Computed values

DFT-HSE06 run on LaYCoNiSe6 in R3 finished: electronic density of states near the Fermi level (within about 0.4 eV) = 0.349 states/eV per atom, maximum zone-centre phonon frequency ω_max of the modelled cell = 228.2 cm⁻¹, E_mix (ref. La2CoNiSe6 and Y2CoNiSe6, both R-3) = 8.861 meV/atom
DFT-PBEsol run on Cu3TiS2Te2 in Cmm2 finished: V/N = 21.6 Å³/atom
r2SCAN+rVV10+SOC run on Sc3HfZr2P6 in C2/m finished: formation energy from the elements = -1.64 eV atom⁻¹
RPA@r2SCAN run on BaPbW2O6 in Fm-3m (remark: doubtful: the cell and its end members may not have kept one structure) finished: E_mix (ref. BaWO3 and PbWO3, both Pm-3m) = 0.525 meV/atom
PET-MAD-S 1.6 (machine-learned potential) run on Rb3NbSeTe3 in R3m, +2.4% biaxial strain in the (0001) plane finished: energy relative to the unstrained structure = 2.820 meV/atom, mean biaxial stress (tension positive) = 0.428 GPa
PET-OMat-S (machine-learned potential) run on V4GaSiN2 in P-6m2 finished: formation energy from the elements = -0.80 eV atom⁻¹
PET-MAD-S 1.6 (machine-learned potential) run on MgTiCu4 in F-43m finished: V/N = 13.5 Å³/atom
r2SCAN+SOC run on La2Sc4In3Ga3 in I4/mmm finished: formation energy from the elements = -0.58 eV atom⁻¹
SevenNet-0 (machine-learned potential) run on SrGe2 (strontium digermanide) in I4_1/amd (remark: without LO-TO splitting) finished: highest phonon wavenumber at q = 0 (without LO–TO splitting) = 182 cm⁻¹
r2SCAN+rVV10 run on Co2AlSi in P4/mmm finished: electronic density of states near the Fermi level (within about 0.4 eV) = 0.257 states/eV per atom, near-E_F spin polarization = 54.66 %, maximum local spin moment = 0.728 μB, E_mix (ref. CoSi and CoAl, both Pm-3m) = -82.73 meV/atom
PET-OMAD-S (machine-learned potential) run on Cu2ZnIn2Se3S2 in Cm finished: B_0 = 65 GPa
DFT-PBEsol run on ZrPt in Pmma, on the lattice of TiPt finished: electronic density of states near the Fermi level (within about 0.2 eV) = 0.693 states/eV per atom, mean magnitude of the group velocity on the Fermi surface = 4.995 10⁵ m/s
DFT-r2SCAN run on Mn2CoSn in F-43m, (111) in-plane biaxial strain of +2%, no out-of-plane cell relaxation (remark: doubtful: a reported test of magnetic order or of stability may not show what is said of it) finished: net magnetic moment μ = 2.25 μ_B/atom; vs experiment: unstrained Mn2CoSn (F-43m): saturation moment per atom = 0.745 μB (polycrystal, 5 K, SQUID)
DFT-r2SCAN run on Sr2In2O5 in C2/m finished: electron band mass = 0.29 m₀
mBEEF run on BaAu2GaGe in I-4m2 finished: formation energy from the elements = -0.67 eV atom⁻¹
PBEsol+D3(BJ) run on 4H-SiC in P63mc finished: calculated minimum direct band gap = 3.332 eV; vs experiment: SiC (cubic, F-43m): smallest direct gap = 6.0 eV (300 K)